Within CAM-B3LYP, Cs2Ba3(P2O7)2 [P212121] (on the r2SCAN structure) is found to have a calculated band-gap energy of 9.67 eV.
akimotoite (MgSiO$_3$) was studied in r2SCANh, where its atomic volume equals 8.7 Å³/atom. In experiments on it, the volume is 8.75 Å³/atom (diffraction).
Within vdW-DF2, rock-salt PbTe [Fm$\bar{3}$m, cubic] is found to have an E$_f$ of -0.46 eV atom⁻¹. Measurements on it find a formation enthalpy of -69.45 kJ/mol (298 K).
Na$_2$CdGe$_2$S$_6$ [Cc, monoclinic] was studied in GGA-PBEsol, where its E$_f$ equals -0.68 eV atom⁻¹.
NaVSi2O6 [C2/c] was studied in r2SCANh, where its calculated lowest direct bandgap equals 2.53 eV.
Within RPBE, 2H-SnS2 [P-3m1] (remark: it relaxed far from the starting structure) is found to have a high-frequency dielectric constant of 5.11. As measured, it has an electronic permittivity of 5.7 (along c, infrared reflectivity).
Within revPBE+D3, K$_2$Mo$_2$O$_7$ [P$\bar{1}$, triclinic] (remark: of the electrons alone, at long wavelengths) is found to have an index of refraction of 1.79 and an optical birefringence of 0.236.
Within r2SCAN+rVV10, CrOCl [Pmmn, orthorhombic] is found to have a lattice constant a of 3.183 Å, a b lattice parameter of 3.850 Å and a cell length c of 7.702 Å. Measurements on it find a = 3.179 Å (on the paper's own axes).
cubic Rb$_2$TeBr$_6$ was studied in HSE06, corrected for spin-orbit coupling, where its calculated lowest direct bandgap equals 2.80 eV.
Within r2SCAN meta-GGA, bismuthinite (Bi$_2$S$_3$) (structure relaxed with r2SCAN+rVV10) (remark: of the electrons alone, at long wavelengths) is found to have an index of refraction of 3.45 and an optical birefringence of 0.527.
zinc-blende AlSb was studied in r2SCAN0, where its lattice constant a equals 6.146 Å. As measured, it has a = 6.136 Å (sphalerite, 298 K).
Within HSEsol, NaBO$_2$ [R$\bar{3}$c, rhombohedral] is found to have an E$_f$ of -2.38 eV atom⁻¹. In experiments on it, the formation enthalpy is -977 kJ/mol (298 K).
Mn2ZnAs2 [P-3m1] was studied in BEEF-vdW, where its E$_f$ equals -0.04 eV atom⁻¹.
C15 ScAl2 [Fd-3m] was studied in GGA-PBE, where its atomic volume equals 18.2 Å³/atom.
Ti2GaN [P63/mmc] was studied in r2SCAN+D4, where its B$_0$ equals 175 GPa. In the lab, it shows a bulk modulus of 189 GPa (powder, synchrotron XRD in a diamond anvil cell to 50 GPa).
Within r2SCANh, skutterudite RhAs$_3$ is found to have an E$_f$ of -0.56 eV atom⁻¹.
NaYTe$_4$O$_{10}$ [P4$_2$/nbc, tetragonal] (r2SCAN-optimized structure) was studied in GLLB-SC, where its calculated band-gap energy equals 5.37 eV.
cubic SiP$_2$O$_7$ [Pa$\bar{3}$, cubic] was studied in DFT-LDA (remark: the highest of several), where its zone-centre longitudinal optic mode frequency equals 1343 cm⁻¹.
ZrSiO$_4$ [I4$_1$/amd, tetragonal] was studied in revPBE, where its ε(0) equals 14.3. When it is measured, the static permittivity is 12 (zircon, ceramic, approximate value).
Within RPBE, double perovskite Ba2CoWO6 is found to have an ε(0) of 38.4. Measurements on Ba(Co0.5W0.5)O3 (alloy, Fm-3m) find a static permittivity of 19 (ceramic, at microwave frequency).
Within PBE0, tetragonal Mo$_2$N is found to have a spin magnetic moment μ$_S$ on the molybdenum atom of 0.00 μB.
X2-Y$_2$SiO$_5$ was studied in HSE06+D3, where its calculated band-gap energy equals 6.65 eV. In the lab, Y2SiO5 (C2/c) shows an optical gap of 6.69 eV (8 K).
Within AM05, CaB6 [Pm-3m] is found to have a polycrystalline shear modulus G of 84.0 GPa, an isotropic Young's modulus of 213 GPa, an isotropic Poisson's ratio of 0.267, a stiffness matrix element C11 of 443 GPa, a stiffness matrix element C12 of 7.2 GPa and a stiffness matrix element C13 of 7.2 GPa. In experiments on CaB6 (Pm-3m), the Young's modulus is 451.11 GPa (293 K).
Within r2SCAN+rVV10, cubic perovskite RbCaF$_3$ is found to have a binding energy per atom relative to free atoms of 4.90 eV atom⁻¹.